DFT results

With PET-OMat-S (machine-learned potential), we obtain for cubic YbGa (Pm-3m) a volume per atom of 22 Å3/atom. When YbGa (P4/mmm) is measured, the volume is 22.97 Å³/atom (diffraction).
Calculations on triclinic Zn4In4Ga3Ge (P1) with r²SCAN yield a formation energy of 0.1 eV atom⁻¹.
With optPBE-vdW, we obtain for D022 tantalum trialuminide a DOS within ~0.4 eV of E_F of 0.197 states/eV per atom.
Calculations on the (100) surface of BaSF (C2/m) (11.7 Å film) with GGA-PBEsol yield an E_vac − E_VBM of 3.3 eV.
With DFT-LDA, we obtain for rhombohedral CdAl4As4Se(11-20) (R3m) (slab thickness = 4.0 Å) a calculated band-gap energy of 2.1 eV.
Calculations on neutral interstitial Mo (Mo_i) in hexagonal ZrMoN2 (P-6m2) (32-site supercell) with r²SCAN yield a maximum host-atom displacement Δr_max of 1.161 Å.
Calculations on tetragonal Sr2ScO3Cl(1 0 0) (P4/nmm) (slab thickness = 6.1 Å) with vdW-DF2 yield an E_vac − E_VBM of 4.2 eV.
Calculations on a sheet of InAsS3 with HSEsol yield an EA of 4.5 eV.
Calculations on a Ge substitutional on Al (Ge_Al) in orthorhombic MnAlF5 (Cmcm) (1 out of 6) with GGA-PBEsol (remark: doubtful: two programs disagree under PBEsol) yield a substitutional energy of 6.3 eV.
Calculations on a neutral Ga-on-Sb antisite (Ga_Sb) (site 3 of 5) in orthorhombic ordered In0.6Ga0.2Al0.2Sb (Imm2) (30-atom supercell, elemental reference states) with HSE (remark: doubtful: it includes the strain energy of another functional's geometry) yield a formation energy of 1.8 eV.
Calculations on a Mn substitutional on Ge (Mn_Ge) in L12 Fe3Ge (1 out of 8) with r²SCAN (remark: doubtful: the run may have ended in a false, metastable or unconverged electronic or spin state) yield a lattice parameter along the a axis of 3.666 Å, an average distance from the impurity site to the 12 nearest atoms of 2.602 Å and a ΔV/V (per-atom volumes) of 0.016 %.
Calculations on tetragonal Pt2CuGa(1 0 0) (I4/mmm) (slab thickness = 7.9 Å) with GGA-PBEsol yield a surface formation energy of 1.9 J/m^2.